According to PBEsol, cubic BeHg3S4 (beryllium mercury sulfide) [P-43m] has a heat of formation of -0.4 eV/atom. At the r²SCAN+D3(BJ) level, monoclinic Ti2S3Se [Pm] shows a heat of formation of -1.5 eV/atom. According to LDA, Co5PdGe3 [Amm2] (remark: doubtful: it includes the strain energy of another functional's geometry) has a heat of formation of -0.1 eV/atom. At the r2SCAN level, rhombohedral TaNb2W4Cu intermetallic [R-3m] shows a heat of formation of 0.1 eV/atom. According to SCAN, Ga6N2P3Sb [Pm] (remark: doubtful: it includes the strain energy of another functional's geometry) has a heat of formation of -0.2 eV/atom. At the TM level, tetragonal CoPtNi2 intermetallic [I-4m2] (remark: doubtful: it includes the strain energy of another functional's geometry) shows a heat of formation of -0.1 eV/atom. According to HSE06, monoclinic Ir4Rh2NiAl7 intermetallic [C2/m] has a heat of formation of -1.1 eV/atom. At the PBEsol level, MgZnAl4O8 [Amm2] shows a heat of formation of -2.8 eV/atom. At the r²SCAN+SOC level, trigonal Ti6Sc2N (titanium scandium nitride) [P-3m1] shows a heat of formation of -0.4 eV/atom. According to TM, triclinic KHSeO3 (potassium biselenite) [P-1] (remark: doubtful: it includes the strain energy of another functional's geometry) has a heat of formation of -1.3 eV/atom. Experimentally, KHSeO3 (phase not stated) has a formation enthalpy of -773.49 kJ/mol (polycrystal, 298.15 K, solution calorimetry). At the SG4 level, monoclinic Ti5Au intermetallic [C2/m] (remark: doubtful: it includes the strain energy of another functional's geometry) shows a heat of formation of -0.2 eV/atom. At the BLYP level, tetragonal CaAgS2 (calcium silver sulfide) [P4/mmm] (remark: doubtful: it includes the strain energy of another functional's geometry) shows a heat of formation of -1.1 eV/atom. At the RPA@r²SCAN level, tetragonal HfSb (hafnium antimonide) [P4/nmm] shows a heat of formation of -0.5 eV/atom. According to HSE06, monoclinic Cu3AgCd2Si2S8 [C2] has a heat of formation of -0.6 eV/atom. At the r2SCAN level, tetragonal MgAu4In2 intermetallic [I4/mmm] shows a heat of formation of -0.2 eV/atom. At the r2SCAN level, Rb2CdZnF6 [Fm-3m] shows a heat of formation of -2.8 eV/atom. According to PBEsol, Pb3SeO6 [R-3] has a heat of formation of -1.0 eV/atom. According to r²SCAN-L, cubic RbTlCu2H4 (rubidium thallium copper hydride) [F-43m] has a heat of formation of 0.0 eV/atom. At the r2SCAN level, orthorhombic ZrTa3Al2 intermetallic [Fmm2] shows a heat of formation of -0.2 eV/atom. At the MACE-MPA-0 (machine-learned potential) level, rhombohedral TaMoS2Te2 [R3m] (remark: doubtful: it includes the strain energy of another functional's geometry) shows a heat of formation of -0.6 eV/atom. At the PBEsol level, RbTiSe2 [C2/c] shows a heat of formation of -1.2 eV/atom. At the LDA level, trigonal BaIrPtO6 (barium iridium platinum oxide) [P312] (remark: doubtful: it includes the strain energy of another functional's geometry) shows a heat of formation of -1.5 eV/atom. According to mBEEF, trigonal Ga4NP2Sb [P3m1] has a heat of formation of -0.1 eV/atom. According to rev-vdW-DF2, ScBN2 [P21/m] has a heat of formation of -0.6 eV/atom. According to r²SCAN+rVV10, orthorhombic Al3B4N4P3 [Imm2] has a heat of formation of -0.4 eV/atom. According to SevenNet-l3i5 (machine-learned potential), tetragonal Ta5CuAl4 intermetallic [P4/mmm] has a heat of formation of -0.2 eV/atom. According to r2SCAN, cubic WO2 (tungsten(IV) oxide) [Fm-3m] has a heat of formation of -1.5 eV/atom. As measured, WO2 (P21/c) has a formation enthalpy of -589.6 kJ/mol, or -2.037 eV/atom (298 K, Kubaschewski thermochemical tables). At the LDA level, tetragonal BeAg2PbS4 (beryllium silver lead sulfide) [I-42m] (remark: doubtful: it includes the strain energy of another functional's geometry) shows a heat of formation of -0.4 eV/atom. According to r2SCAN, orthorhombic In7GaP2As6 [Pmm2] has a heat of formation of -0.4 eV/atom. According to SevenNet-l3i5 (machine-learned potential), tetragonal Ta4MoSi3 (tantalum molybdenum silicide) [I4/mcm] has a heat of formation of -0.5 eV/atom. According to PET-OMat-S (machine-learned potential), tetragonal Cu5Ni intermetallic [P4/mmm] has a heat of formation of 0.0 eV/atom. According to PBEsol, tetragonal ScFeGe (scandium iron germanide) [I4/mmm] (moments aligned ferromagnetically) has a heat of formation of -0.6 eV/atom.